Within r²SCAN+rVV10, a neutral vanadium-on-chromium antisite defect (next to 1 Cr and 7 V) in orthorhombic V13Cr3 (Amm2) (in the chromium-rich limit, using a cell of 32 atoms) is found to have a formation enthalpy of -0.13 eV.
In the lab, bulk GaN (P63mc) shows a band gap of 3.39 eV (bulk). A (110)-oriented surface of B1 gallium mononitride (10.5 Å slab) was studied in hybrid DFT (HSE06), where its theoretical electronic band gap equals 0.83 eV.
The (010) surface of Cd4HgSeTe4 (Imm2) (11.4 Å film) was studied in hybrid DFT (HSE06), where its mean nearest-neighbour distance equals 2.743 Å, its film thickness (nucleus to nucleus) equals 9.488 Å and its min. internuclear distance equals 2.697 Å.
L10 VIr was studied in DFT (LDA), where its density of electronic states g(E) within roughly 0.2 eV on either side of the Fermi level equals 1.097 states/eV per atom and its mean Fermi speed equals 4.405 10⁵ m/s.
Within hybrid DFT (HSE06), a neutral tin-on-selenium antisite defect (Sn_Se) in monoclinic Cu2SnS2Se (Cm) (periodic cell with 36 atoms) is found to have a theoretical largest energy gap near the Fermi level of 0.274 eV and a theoretical occupied-unoccupied gap of 0.274 eV.
A (100)-oriented surface of orthorhombic FeSeO4 (ferrous selenate) (Pmn21) (11.9 Å slab) was studied in EV93 (remark: not the ground state), where its E_vac − E_VBM equals 5.08 eV.
Within r²SCAN+SOC, the (110) surface of CaLa2Zn (P4mm) (5.2 Å film) is found to have a density of electronic states g(E) within roughly 0.2 eV on either side of the Fermi level of 1.171 states/eV per atom.
In experiments on undoped Cu2CdGeSe4 (I-42m), the band gap is 1.29 eV (300 K). Within hybrid DFT (HSE06), lead at the cadmium position (Pb_Cd) in stannite copper cadmium germanium selenide (1 of 4 replaced) is found to have a theoretical largest energy gap near the Fermi level of 0.382 eV and a theoretical occupied-unoccupied gap of 0.382 eV.
monoclinic Cd2Zn3Se2Te3 (Cm) was studied in hybrid DFT (HSE06), where its theoretical largest energy gap near the Fermi level equals 1.768 eV and its theoretical occupied-unoccupied gap equals 1.768 eV.
orthorhombic ordered PbSe0.4Te0.6 (Fmmm) was studied in DFT (r2SCAN), where its a equals 6.407 Å, its b lattice parameter equals 6.422 Å and its c lattice constant equals 31.89 Å.
The (001) surface of Sc5S2 (C2/c) (9.3 Å film) was studied in DFT (r2SCAN), where its mean nearest-neighbour distance equals 2.588 Å, its film thickness (nucleus to nucleus) equals 8.135 Å and its min. internuclear distance equals 2.541 Å.
In experiments on ZrTe2 (P-3m1), the density is 6.38 g/cm³. Within DFT (r2SCAN), monoclinic ZrTe2 (zirconium(IV) telluride) (C2/m) is found to have an a of 11.45 Å, a b lattice parameter of 3.916 Å, a c lattice constant of 8.538 Å, a density of 7.049 g/cm³, a mean nearest-neighbour distance of 2.939 Å and a lattice parameter β (conventional cell) of 121.5 °.
The (100) surface of Ta5Au (Cmmm) (6.9 Å film) was studied in DFT-PBEsol, where its surface formation energy equals 2.85 J m-2.
B2NP (P-4m2) was studied in PET-OMat-S (machine-learned potential) (remark: without LO-TO splitting), where its top zone-centre optical mode equals 945 1/cm.
Within r²SCAN+D3(BJ)-ATM, a two-dimensional structure of HfSnPtSe6 is found to have an EA of 4.81 eV.
Within PET-OMAD-S (machine-learned potential), orthorhombic KAlSTe (I212121) is found to have a V/N of 30.1 Å³/atom.